DFT results

| crystal | space group | system | functional | remark | result | lab value |
|---|---|---|---|---|---|---|
| TaZnB$_{4}$ | No. 47 | carbon at the boron position ($\mathrm{C_{B}}$) (site 2 of 2), 3.12% C-doped | PBE | - | lattice parameter a 3.054 Å; lattice constant b 3.380 Å; c lattice constant 5.309 Å; doped-site bond distance d$_{avg}$, averaged over the 3 nearest neighbours 1.679 Å; relative change in volume per atom -0.093 % | - |
| Na$_{3}$SbO$_{4}$ (sodium orthoantimonate) | No. 218 | phosphorus at the antimony position ($\mathrm{P_{Sb}}$), substituted fraction x = 1/4 | r²SCAN | - | lattice parameter a 6.125 Å; doped-site bond distance d$_{avg}$, averaged over the 4 nearest neighbours 1.555 Å; relative change in volume per atom -3.376 % | - |
| ordered MgTe$_{0.25}$Se$_{0.75}$ | No. 160 | -3% biaxial strain in the (0001) plane, indexed on the ordered cell | PBE | - | lattice parameter a 4.197 Å; c lattice constant 43.45 Å | - |
| NbSi$_{2}$ (niobium disilicide) | No. 153 | - | PBE | - | lattice parameter a 4.811 Å; c lattice constant 6.606 Å | - |
| WSSe | No. 6 | - | r²SCAN+D3(BJ) | - | lattice parameter a 5.595 Å; lattice constant b 3.233 Å; c lattice constant 12.78 Å; β (conventional cell) 90.01 ° | - |
| IrGa$_{3}$ | No. 136 | - | PBEsol | - | lattice parameter a 6.509 Å; c lattice constant 6.608 Å; mass density 9.522 g/cm3; mean nearest-neighbour distance 2.451 Å; average distance d$_{avg}$ from Ir to the 8 nearest atoms 2.516 Å | a = 6.462, c = 6.569 Å (powder XRD) |
| ordered TiSi$_{0.5}$Ge$_{0.5}$ | No. 47 | antimony at the germanium position ($\mathrm{Sb_{Ge}}$), 25% Sb-doped | PBEsol | - | lattice parameter a 3.639 Å; lattice constant b 3.767 Å; c lattice constant 4.513 Å; doped-site bond distance d$_{avg}$, averaged over the 12 nearest neighbours 2.869 Å; relative change in volume per atom 3.923 % | - |
| ordered TiSi$_{0.75}$Ge$_{0.25}$ | No. 10 | -1% biaxial strain in the (001) plane, indexed on the ordered cell | PBE | - | lattice parameter a 4.330 Å; lattice constant b 3.616 Å; c lattice constant 7.657 Å | - |
| Cs$_{2}$PtBr$_{6}$ (cesium hexabromoplatinate) | - | (110)-oriented film, ~8 Å thick, indexed on the ordered crystal's axes | PBE | - | lattice parameter a 7.816 Å; lattice constant b 11.05 Å; mean nearest-neighbour distance 2.774 Å; thickness between the outermost atoms 7.187 Å | - |
| Ti$_{5}$Nb$_{2}$C$_{3}$N$_{4}$ | No. 160 | oxygen at the nitrogen position ($\mathrm{O_{N}}$) (site 4 of 4), 25% O-doped | PBE | - | lattice parameter a 3.069 Å; c lattice constant 53.00 Å; doped-site bond distance d$_{avg}$, averaged over the 6 nearest neighbours 2.252 Å; relative change in volume per atom 0.942 % | - |
| Li$_{2}$MgBi | No. 123 | lead at the bismuth position ($\mathrm{Pb_{Bi}}$), substituted fraction x = 1/8 | r²SCAN | - | lattice parameter a 4.354 Å; c lattice constant 4.403 Å; doped-site bond distance d$_{avg}$, averaged over the 12 nearest neighbours 3.089 Å; relative change in volume per atom -0.095 % | - |
| Ti3CrN4 | P4/mmm | C substituting for N (next to 6 Ti), 1 in 16 | r²SCAN | - | lattice parameter a 2.992 Å; c lattice constant 8.438 Å; doped-site bond distance d$_{avg}$, averaged over the 6 nearest neighbours 2.093 Å; relative change in volume per atom 0.399 % | - |
| tetragonal lead(II) oxide | - | - | rev-vdW-DF2 | - | lattice parameter a 4.033 Å; c lattice constant 5.038 Å; mass density 9.048 g/cm3; mean nearest-neighbour distance 2.341 Å; mean interlayer distance 5.038 Å | a = 3.975, c = 5.023 Å (red, tetragonal, 300 K), density 9.14 g/cm³ (litharge, tetragonal, specific gravity) |
| δ′-niobium nitride | - | sulfur at the nitrogen position ($\mathrm{S_{N}}$), substituted fraction x = 1/18 | PBE | - | lattice parameter a 3.007 Å; c lattice constant 5.622 Å; doped-site bond distance d$_{avg}$, averaged over the 6 nearest neighbours 2.356 Å; relative change in volume per atom 2.707 % | - |
| ordered GaTe$_{0.25}$Se$_{0.75}$ | No. 156 | - | PBE+D3(BJ) | - | lattice parameter a 3.865 Å; c lattice constant 16.03 Å | - |
| Ni$_{3}$TeO$_{6}$ (nickel orthotellurate) | No. 146 | niobium at the tellurium position ($\mathrm{Nb_{Te}}$), substituted fraction x = 1/4 | r²SCAN | not the ground state | lattice parameter a 5.082 Å; c lattice constant 13.78 Å; doped-site bond distance d$_{avg}$, averaged over the 6 nearest neighbours 2.005 Å; relative change in volume per atom -0.670 % | - |